First-principles data

formula & space group & case & lab value & functional & remark & result \\
\hline
Ba$_3$Sn$_2$ & P4$_3$2$_1$2 & -0.5% uniaxial strain along [001] & - & PBE+D3(BJ) & - & hole mass (harmonic mean over directions) 0.779 m_e \\
NbP & P63/mmc & - & - & TPSS & - & volume 16.0 Å³ per atom \\
ordered HgSe$_{0.25}$Te$_{0.75}$ & R3m & -4.5% biaxial strain in the (0001) plane & - & DFT-PBEsol & - & energy relative to the unstrained cell 32.90 meV/atom; mean in-plane stress, positive in tension -3.552 GPa \\
O$_4$SnZn$_3$ & P3m1 & - & - & DFT (LDA) & doubtful: it includes the strain energy of another functional's geometry & formation energy -1.51 eV per atom \\
Co8Si3Ge & Pm & -1% uniaxial strain along [010] & - & DFT-PBEsol & - & lattice constant a 4.856 Å; lattice constant b 3.655 Å; lattice constant c 7.047 Å; density 8.342 g/cm³; mean distance to the nearest neighbour 2.287 Å; shortest distance from Ge to its first shell of neighbours 2.307 Å \\
AlGaO$_3$ & Cm & +2% biaxial strain in the (100) plane & - & DFT-PBEsol & - & hole mass (harmonic mean over directions) 3.640 m_e; energy relative to the unstrained cell 6.278 meV/atom; mean in-plane stress, positive in tension 5.149 GPa \\
CaCuNiF6 & P-31c & - & - & PBE+U & - & formation energy -2.78 eV per atom \\
Sc2ReO5 & P4/n & - & - & DFT-PBE & doubtful & electron effective mass 0.54 electron masses \\
As$_2$S$_2$Te & I4$_1$md & - & - & r²SCAN+D3(BJ) & - & hole mass (harmonic mean over directions) 1.162 m_e \\
SrSn2Sb2 & P-3m1 & on the lattice of SrZn2Sb2 & - & DFT-r2SCAN & - & mean distance to the nearest neighbour 2.933 Å; mean distance from the Sn site to its 4 nearest neighbours 3.010 Å \\
Al$_3$BiO$_9$Sc$_2$ & Cmmm & - & - & DFT-PBE & - & volume 10.2 Å³ per atom \\
AlO$_4$Ta & Cmc2$_1$ & - & AlO4Ta (C2/m): volume = 11.73 Å³/atom (diffraction) & MACE-MPA-0+D3(BJ) (machine-learned potential) & - & volume 12.0 Å³ per atom \\
ordered Ga$_{0.5}$Al$_{0.5}$P & P3m1 & -1% uniaxial strain along [1-100] & - & DFT-r2SCAN & - & volume 20.3 Å³ per atom \\
ordered Ge$_{0.5}$Si$_{0.5}$O$_2$ & P2$_1$ & +1.5% shear strain between [001] and [010] & - & DFT-PBEsol & - & electron effective mass 0.67 electron masses \\
Hf4Co7Ge6 & Im-3m & - & - & DFT-r2SCAN & - & formation energy -0.51 eV per atom \\
C$_3$Mo$_2$N$_4$Ti$_5$ & Cm & -3% biaxial strain in the (001) plane & - & DFT-PBE & - & density of states within about 0.4 eV of the Fermi level 0.381 states/eV per atom \\